Calculated properties

- FeAl2B6 in C2/m, no. 12: MACE-MPA-0 (machine-learned potential) B0 245 GPa
- CdCO in I2_12_12_1, no. 24, +3% biaxial strain in the (001) plane, other dimensions held: DFT (PBEsol) DOS within ~0.2 eV of EF 0.074 states/eV per atom, strain energy 4.272 meV/atom, mean biaxial stress (tension positive) 1.506 GPa
- ordered Ge0.5Si2.5C in Pmm2, no. 25, -0.5% biaxial strain in the (001) plane: PET-OMAD-S (machine-learned potential) average volume per atom 14.7 Å^3/atom
- Ni8In3Bi in P-6m2, no. 187, at 6 GPa: DFT (PBE) DOS within ~0.4 eV of EF 0.698 states/eV per atom
- Gd2O2Te in I4/mmm, no. 139: SevenNet-l3i5 (machine-learned potential) average volume per atom 20.2 Å^3/atom; vs measured: volume = 19.67 Å³/atom (diffraction)
- InGaAsN in I2_12_12_1, no. 24: PET-OMat-S (machine-learned potential) formation energy from the elements -0.10 eV atom⁻¹
- cubic KPbCl3: DFT (PBE) CBM effective mass 0.28 m₀
- cubic LaAlO3 in Pm-3m, no. 221: DFT (PBE) CBM effective mass 0.57 m₀
- CdMnTe2 in Cm, no. 8, -1.5% uniaxial strain along [010]: PW91 highest spin moment of any atom 4.082 Bohr magnetons
- rammelsbergite (NiAs2) in Pnnm, no. 58, +2.4% uniaxial strain along [010]: DFT (LDA) DOS within ~0.2 eV of EF 0.417 states/eV per atom
- ZnSiN2 in R3m, +1.5% biaxial strain in the (0001) plane, other dimensions held: GW (G0W0 from PBE) calculated minimum direct band gap 1.560 eV
- β-cristobalite SiO2 in I-42d, no. 122, +1.5% biaxial strain in the (001) plane: DFT (PBE) average volume per atom 16.0 Å^3/atom; vs measured: unstrained SiO2 (P3221): volume = 12.56 Å³/atom (diffraction)